Calculated properties

Calculations on CuInGeTe3Se (space group P1) with r²SCAN (remark: without LO-TO splitting) yield a top zone-centre optical mode of 236 cm^-1.
With r²SCAN, we obtain for CuAu-ordered CuGaS2 (remark: without LO-TO splitting) a top zone-centre optical mode of 340 cm^-1. In experiments on CuGaS2 (chalcopyrite, I-42d), the highest zone-centre phonon is 372 cm⁻¹ (Raman spectroscopy).